B1WC run on hexagonal molybdic oxide (#173), +2.4% biaxial strain in the (10-10) plane, other dimensions held finished: calculated band gap Eg = 3.56 eV [experiment: unstrained MoO3 (orthorhombic alpha-MoO3, Pnma): band gap = 3.2 eV]
HSE12s run on Co4HfNbSi4 (Cmmm) finished: mean atomic volume = 12.6 Å³/atom
r2SCAN meta-GGA run on CuInC4N4 (P-43m) finished: lowest q = 0 optical phonon frequency ν_opt (minus sign if imaginary) = 54.76 cm-1, ⟨ε∞⟩ = 2.655, direction-averaged n(0) = 1.629, birefringence n∥ − n⊥ relative to the optic axis = 0.000
r2SCAN meta-GGA run on tetragonal B3 N2 P1 (#119), -0.75% biaxial strain in the (110) plane (remark: without LO-TO splitting) finished: ω_max(Γ) = 1062 cm-1